Calculated properties

Within GGA-PBEsol, B2 TaRu in Pm-3m (remark: without LO-TO splitting) is found to have a top zone-centre optical mode of 144 cm^-1.
cesium lead chloride (CsPbCl3) in I4/mcm (keeping the CsPbBr3 lattice) was studied in HSE06@PBE, where its theoretical band-gap energy equals 3.28 eV.
A sheet of Sn2GeMgO4 (+1.6% uniaxial strain along a shortest lattice vector) was studied in GGA-PBEsol, where its transverse in-plane strain ε_trans equals -1.429 %.
Within PET-OMAD-S (machine-learned potential), a two-dimensional structure of Zn2PBr (+1.5% uniaxial strain along the shortest lattice vector, other dimensions fixed) is found to have an E_strained − E_unstrained of 1.463 meV/atom and a uniaxial membrane stress (negative in compression) of 0.934 N/m.
Within PET-OMat-S (machine-learned potential), Zr3Mn in P4/mmm is found to have a bulk modulus of 101 GPa.
Within GGA-PBEsol, ZnSiBi2 in P4/mmm (remark: doubtful) is found to have a mean carrier speed at the Fermi energy of 9.546 10⁵ m/s.
Within vdW-DF-cx, ordered Ga0.5Al0.5BN2 in Amm2 is found to have a CBM effective mass of 0.47 mₑ.
Within RPBE, the Fe-Co-Ni compound FeCoNi in P3m1 (sheared by +1.2% between the [0001] and [1-100] axes) is found to have a density of states within about 0.2 eV of the Fermi energy of 1.201 states/eV per atom, a mean carrier speed at the Fermi energy of 2.481 10⁵ m/s, a spin polarization near EF of -72.74 % and a max. atomic spin moment ms of 2.562 μ_B.
scandium yttrium aluminum oxide (ScY2AlO6) in P-6m2 was studied in r2SCAN+rVV10, where its C13 equals 131.3 GPa, its C33 equals 265.4 GPa, its C44 equals 106.2 GPa, its Poisson's ratio (Hill) equals 0.304, its longitudinal sound speed in the polycrystalline material equals 7.877 km/s and its aggregate shear-wave velocity VS equals 4.177 km/s.
Within GGA-PBEsol, the Ni-Cu-Al compound NiCu9Al2 in P-3m1 (at p = 2.5 GPa) is found to have a lattice parameter along the a axis of 4.027 Å, a unit cell dimension c of 9.849 Å, a mass density of 8.218 g/cm^3, a mean nearest-neighbour (NN) spacing of 2.438 Å and an average distance from the Ni site to its 8 nearest neighbors of 2.448 Å.
Within SevenNet-l3i5 (machine-learned potential), the Ga-Sn compound GaSn in Imm2 ((001) biaxial strain, ε = +1%) (remark: doubtful: it relaxed to a cell whose proportions differ from the given one's by over 8%) is found to have an E_strained − E_unstrained of 0.793 meV/atom and an avg. in-plane stress (+ = tension) of 0.542 GPa.
Ge3HfTi2O9 in P4/mmm was studied in MACE-MPA-0 (machine-learned potential), where its lowest zone-center optical phonon frequency (negative if imaginary) equals -262.7 cm^-1.
Within PET-OMat-S (machine-learned potential), GaB5P6 in P31m (remark: without LO-TO splitting) is found to have a top zone-centre optical mode of 784 cm^-1.
Within optB88-vdW, NbWMoS6 in Cm (+1% biaxial strain in the (100) plane) is found to have a theoretical band-gap energy of 0.00 eV.
the Zr-Ir-Co compound Zr4Ir7Co in C2/m was studied in BLYP (remark: doubtful: it includes the strain energy of another functional's geometry), where its ΔEf equals -0.64 eV/atom.
calcium gallium nitride (Ca3GaN3) in P4/mmm was studied in r²SCAN, where its density of states within about 0.2 eV of the Fermi energy equals 0.220 states/eV per atom.
the Ti-Mo-Ru compound TiMoRu2 in P4/mmm was studied in GGA-PBEsol, where its average volume per atom equals 14.2 A^3/atom.
gallium phosphide (GaP) in P6_3/mmc was studied in rev-vdW-DF2, where its average volume per atom equals 24.7 A^3/atom. In the lab, GaP (F-43m) shows a volume of 20.24 Å³/atom (diffraction).
Within GGA-PBEsol, cesium indium tin oxide (CsInSn2O6) in P4/mmm (remark: doubtful) is found to have a density of states within about 0.2 eV of the Fermi energy of 0.056 states/eV per atom.
Within GGA-PBE, VWCAs in R3m is found to have a density of states within about 0.2 eV of the Fermi energy of 0.607 states/eV per atom, a mean carrier speed at the Fermi energy of 3.036 10⁵ m/s, a direction-averaged ωp of 3.685 eV, an in-plane Drude plasma frequency of 3.620 eV, a ħω_p,c of 3.813 eV and an orientation-averaged ρλ product of 12.94 10⁻¹⁶ Ω m².
Within GGA-PBE, gold aluminum sulfide (AuAlS2) in P6_3/mmc is found to have an average volume per atom of 19.8 A^3/atom.
Within GGA-PBE, the Hf-Ni-Sn compound Hf2Ni2Sn in P4_2/mnm is found to have a ΔEf of -0.58 eV/atom.
ordered Sn0.5Si0.5C4 in Cm was studied in GGA-PBE, where its theoretical band-gap energy equals 0.00 eV.
Within PET-MAD-S 1.6 (machine-learned potential), ordered Ge0.75Si0.25O2 in C2 ((001) biaxial strain, ε = +2%) is found to have an average volume per atom of 15.1 A^3/atom.
δ-TaN in Fm-3m was studied in WC, where its density of states within about 0.2 eV of the Fermi energy equals 0.410 states/eV per atom.
Within GGA-PBEsol, the Ru-Ir-Ni compound RuIrNi in I4mm (keeping the RuCoNi lattice) is found to have a mean nearest-neighbour (NN) spacing of 2.477 Å and an average distance from the Ir site to its 12 nearest neighbors of 2.539 Å.
Li2SrTaNbO7 in Cmmm was studied in GGA-PBEsol, where its lattice parameter along the a axis equals 5.583 Å, its unit cell dimension b equals 18.07 Å, its unit cell dimension c equals 5.583 Å, its mass density equals 5.746 g/cm^3 and its mean nearest-neighbour (NN) spacing equals 2.028 Å.
lanthanum yttrium aluminum oxide (LaYAl2O6) in R32 (uniaxially strained by +3.6% along [11-20], zero transverse strain) was studied in GGA-PBEsol (remark: doubtful: the cells may differ in a second way, such as a distortion that only some of them made, so their differences needn't come from the stated change), where its reciprocal of the direction-averaged inverse hole effective mass equals 1.023 mₑ and its E_strained − E_unstrained equals 13.11 meV/atom.
Within PBE+U, MnFeCO4 in Pnma is found to have an average volume per atom of 11.5 A^3/atom.
Within GGA-PBE, lutetium tantalum oxide (LuTaO4) in P2_1/c (remark: doubtful) is found to have a CBM effective mass of 1.60 mₑ.
Within GGA-PBE, AsGaAl2N4 in Pm (remark: doubtful: the gap is so narrow that the bands may be crossed or inverted) is found to have a theoretical minimum vertical band gap of 1.158 eV.
wurtzite AlAs in P63mc was studied in AM05, where its average volume per atom equals 23.3 A^3/atom. Experiment gives AlAs (F-43m) a volume of 22.67 Å³/atom (diffraction).